formula & symmetry & case & theory & calculated largest eigenvalue gap in the neighborhood of the Fermi level [eV] & calculated gap between the highest occupied and lowest unoccupied levels [eV] & measured \\
\hline
CaIrO3-type magnesium metagermanate & - & - & LMBJ & 5.021 & 5.021 & MgGeO3 (Pbca): optical gap 5.68 eV (polycrystal, 295 K, diffuse reflectance) \\
beryllium selenide BeSe8 & #1 & distant dopant pair & HSE12s & 1.051 & 1.051 & - \\
Sn3Ge4S3Te4 & Cm & - & HSE06 hybrid DFT & 0.534 & 0.534 & - \\
BaUO4 & Pbcm & - & HSE06 hybrid DFT & 4.101 & 4.101 & - \\